DFT results

formula  symmetry  system  theory  remark  result  observed
VMn7Co4Zn2Ga2  P-42m, no. 111  (211)-oriented surface  r2SCAN  -  surface energy per unit area 2.13 J/m2  -
La2ZrS5  Pnma, no. 62  temperature: 300  Boltzmann equation in PET-MAD, on a structure that the potential relaxed and DFT didn't  -  directionally averaged lattice contribution to the thermal conductivity at 300 K (MLFF + BTE) 1.95 W m⁻¹ K⁻¹; κ_L along the highest-κ_L direction (BTE, MLIP, 300 K) 2.55 W m⁻¹ K⁻¹; lattice contribution to the thermal conductivity at 300 K, minimized over direction (Boltzmann equation, ML interatomic potential) 1.42 W m⁻¹ K⁻¹; lattice thermal conductivity anisotropy ratio κ_max/κ_min at 300 K (BTE, machine-learned potential) 1.80; average lattice thermal conductivity without isotope scattering at 300 K from the Boltzmann transport equation with a machine-learned interatomic potential 1.96 W m⁻¹ K⁻¹; mean ratio of phonon linewidth to phonon frequency at 300 K from the Boltzmann equation with MLIP force constants 2.10 %  -
Pr2NiAs2  P63/mmc, no. 194  -  r2SCAN  -  calculated density 7.05 g/cm3; ΔE vs. competing phases 46 meV per atom; Fermi-level density of states 0.27 per eV per atom  -
Ti2Nb3Co4CuGe5  Pnma  -  r2SCAN  -  net spin moment 0.00 Bohr magnetons per atom  -
oxygen difluoride  Aea2, no. 41  (031)-oriented surface  r2SCAN+rVV10  -  surface energy per unit area 0.09 J/m2  -
Zn3NiTi2O9  P3c1  -  r2SCAN  without LO-TO splitting  top zone-centre optical mode 790 1/cm  -
Te3S  P3121, no. 152  temperature: 300  Boltzmann equation in r2SCAN+rVV10  -  orientation-averaged phonon thermal conductivity at 300 K from r²SCAN Boltzmann transport calculations 1.20 W m⁻¹ K⁻¹; minimum principal component of κ_ph(300 K) from the BTE at the r²SCAN level 0.92 W m⁻¹ K⁻¹; highest-to-lowest directional ratio of lattice thermal conductivity κ_l at 300 K obtained by solving the BTE with r2SCAN force constants 1.93; average phonon linewidth-to-frequency ratio at 300 K from the Boltzmann transport equation with r2SCAN 2.32 %; wave-like tunneling fraction of the lattice thermal conductivity at 300 K from the Boltzmann transport equation with r2SCAN 9.18 %  -
argentic oxide  P42/mmc, no. 131  -  r2SCAN  -  E_form -0.15 eV/atom  AgO (P21/c): formation enthalpy -12.15 kJ/mol, or -0.06296 eV/atom (298 K)
π-stannous selenide  P213, no. 198  -  r2SCAN  -  mean atomic volume 28.9 A^3/atom  SnSe (Fm-3m): volume 27.27 Å³/atom (diffraction)
La2GaAlO6  P21/c, no. 14  -  HSE06  -  E_form -3.11 eV/atom  -
ZnAl3As3Se  Pmn21  (010) surface  r2SCAN  -  IP 5.46 eV  -
Bi2MnTiO6  Pc  -  r2SCAN+U  -  net spin moment 0.00 Bohr magnetons per atom  -
Mg2GaTi9N12  P-3m1, no. 164  -  r2SCAN  -  difference in %R between polarizations (λ = 633 nm) 0 points; a* minus b* in the CIE L*a*b* colour space 30  -
YFeB2  Pnma, no. 62  double counting: fixed, bands: r2scan, kelvin: 600, wavelength: 5000  r2SCAN+DMFT at 600 K with a fixed double counting  -  paramagnetic gap from the DMFT optics calculation 0.0 eV; reflectance at a wavelength of 5000 nm from dynamical mean-field theory 76 %; DMFT absorption coefficient at 5000 nm 18.0 per μm; DMFT optical conductivity integrated up to 0.5 eV, normalized to the band-structure value 93 %; solar-weighted absorptance of a smooth, flat surface from dynamical mean-field theory 49 %; T_vis of a 10 nm metal film from DMFT 28 %  -
MnAl2O4  Pnma  -  Boltzmann equation in r2SCAN+U  without scattering by spins  lattice thermal conductivity anisotropy κ_max/κ_min at 300 K (r2SCAN+U, BTE) 2.10; lattice thermal conductivity along the least conductive direction at 300 K (r2SCAN+U) 4.60 W m⁻¹ K⁻¹; directionally averaged κ_L at 300 K (BTE, r2SCAN+U) 7.91 W m⁻¹ K⁻¹  -
Zn4BeO5  P21, no. 4  -  r2SCAN  -  calculated density 5.50 g/cm3; ΔE vs. competing phases 20 meV per atom; energy of cohesion 4.27 eV/atom  -
Sc2ReRu  Fm-3m, no. 225  -  r2SCAN  -  net spin moment 0.00 Bohr magnetons per atom  -
CdI  Pnnm, no. 58  -  r2SCAN+rVV10  -  net spin moment 0.00 Bohr magnetons per atom  -
BeBPS  Pmn21  -  HSE06  -  net spin moment 0.00 Bohr magnetons per atom  -
TlCuZrS3  Cmcm  temperature: 900, bands: hse06, carriers: electrons, doping: 19  strained cells' levels (r2SCAN, without spin-orbit coupling)  -  deformation potential Ξ of the conduction band 1.6 eV  -
Mo4ReN3  P3m1, no. 156  -  r2SCAN, with independent particles  -  extinction coefficient κ of the film at a wavelength of 365 nm 2.93; optical constant n of the film at a wavelength of 365 nm 3.96  -
Mg6HgZn3  P63mc, no. 186  -  r2SCAN  -  mean atomic volume 19.7 A^3/atom  -
AuSi2P3  Cc, no. 9  (101)-oriented surface  r2SCAN  -  surface energy per unit area 0.63 J/m2  -
Sc3Hf3Os4Ir2  P4/mmm, no. 123  -  phonons alone in r2SCAN, at 300 K  -  r2SCAN electron mean free path at 300 K 71.1 nm  -
Y3NiRh2  Pnma, no. 62  -  r2SCAN  -  E_form -0.68 eV/atom  -
Y2Sc4SiS5  Cmmm, no. 65  -  r2SCAN  -  calculated density 3.86 g/cm3; ΔE vs. competing phases 57 meV per atom; energy of cohesion 5.57 eV/atom; Fermi-level density of states 0.42 per eV per atom  -
TaNb2B3O12  I41/amd, no. 141  -  HSE06  -  mean atomic volume 8.8 A^3/atom  -
CaLa2O4  I-42d, no. 122  -  r2SCAN  -  net spin moment 0.00 Bohr magnetons per atom  -
ZnSiTeO6  P42nm, no. 102  -  DD-r2SCANH with spin-orbit coupling  -  excess of the smallest direct bandgap over the fundamental bandgap at the DD-r2SCANH level 0.00 eV  -
LuYO3  P63cm, no. 185  (21-30)-oriented surface  r2SCAN  -  surface energy per unit area 1.30 J/m2  -
Ca9Pd  R-3  -  r2SCAN, from the optical spectrum  -  plasma frequency of the Drude term 3.23 eV  -
Sb12SiO20  I23  -  Meep, on r2SCAN with the gap of HSE06  -  extinction ratio of the wire-grid polariser at a wavelength of 248 nm 29.4 dB; TM transmittance of the wire-grid polarizer at 248 nm 44 %  -